Computed values

[PET-OMAD-S (machine-learned potential)] ScF3 (space group Fm-3m): volume = 9.1 Å³/atom; vs expt.: ScF3 (Pm-3m): volume = 16.15 Å³/atom (300 K, diffraction)
[rVV10] Ge2SbInTe5 (space group P3m1): volume = 31.0 Å³/atom
[PET-OMAD-S (machine-learned potential)] AuGaBi2 (space group P4/mmm): volume = 23.8 Å³/atom
[PET-OMat-S (machine-learned potential)] Ti2AgCu (space group P4mm), -0.75% biaxial strain in the (001) plane: volume = 15.7 Å³/atom
[EAM (force field)] Ni2PtPd (space group P4/mmm): volume = 12.8 Å³/atom
[MACE-MPA-0 (machine-learned potential)] Mg2GeO2Te2 (space group Cm): volume = 21.4 Å³/atom
[EAM (force field)] CoCu3 (space group R-3m): volume = 11.7 Å³/atom
[DFT-PBE] TmVNi3B (space group P6/mmm): volume = 12.7 Å³/atom
[EAM (force field)] FePt2Ni9 (space group P4/mmm): volume = 11.3 Å³/atom
[rev-vdW-DF2] Pb2CaI6 (space group P3m1): volume = 42.0 Å³/atom
[DFT-PBEsol] HfTi2NbSi8 (space group Pm): volume = 14.7 Å³/atom
[DFT (LDA)] ZrMoC2 (space group R-3m), uniaxially strained by -3.6% along [0001]: volume = 10.9 Å³/atom
[DFT-PBE] LiBiI4 (space group Imma), +0.5% biaxial strain in the (001) plane: volume = 41.0 Å³/atom
[Stillinger-Weber (force field)] HgZn4S3Se2 (space group Cm): volume = 22.0 Å³/atom
[EAM (force field)] WPt (space group R-3m): volume = 16.1 Å³/atom
[optB88-vdW] MoSTe (space group R3m): volume = 22.0 Å³/atom